First-principles data

Crystal & Space group & System & experimental value & Theory & Volume [Å³/atom] \\
\hline
ZnB₂CSi & Pmn2₁ & 6 GPa & - & DFT (PBEsol) & 11 \\
M'-YTaO₄ & - & (001) plane strained biaxially by -1.2% & unstrained YTaO4 (P2/c): volume = 12.22 Å³/atom (diffraction) & DFT (PBEsol) & 12 \\
IrCu₂Al₃ & Fmm2 & - & - & vdW-DF-C09 & 14 \\
WMoGe₂Si₂ & Cm & - & - & DFT (PBEsol) & 14 \\